{"compound": "Pb2TiCrO6", "space_group": "P4/mmm", "method": "SCAN", "theoretical band gap [eV]": 0.00}
{"compound": "cubic PbTiO₃", "system": "Pmmm initial structure", "method": "GW (G0W0@PBE)", "theoretical band gap [eV]": 2.83}
{"compound": "cubic SrF₂", "method": "HSE06@PBE", "theoretical band gap [eV]": 9.10}
{"compound": "WMoN", "space_group": "R3m", "method": "WC", "theoretical band gap [eV]": 0.00}
{"compound": "α-CsCl", "space_group": "Pm-3m", "system": "(111) biaxial strain, ε = -0.75%", "method": "B3PW91", "theoretical band gap [eV]": 7.17, "measured": "unstrained CsCl (Pm-3m): band gap 8.4 eV (approximate, exciton absorption not clearly separated, optical absorption)"}
{"compound": "H₂NiO₂", "space_group": "P-3m1", "system": "under an applied pressure of 1 GPa", "method": "B3LYP", "theoretical band gap [eV]": 4.58, "measured": "H2NiO2 (P-3m1) at ambient pressure: band gap 3.5 eV (powder, UV-Vis diffuse reflectance edge)"}
{"compound": "GeSb₂S₄", "system": "2D slab", "method": "GGA-PBE", "remark": "doubtful: the gap is so narrow that the bands may be crossed or inverted", "theoretical band gap [eV]": 0.03}
{"compound": "BaSrHf₂O₆", "space_group": "P4/mmm", "method": "HSEsol", "theoretical band gap [eV]": 5.07}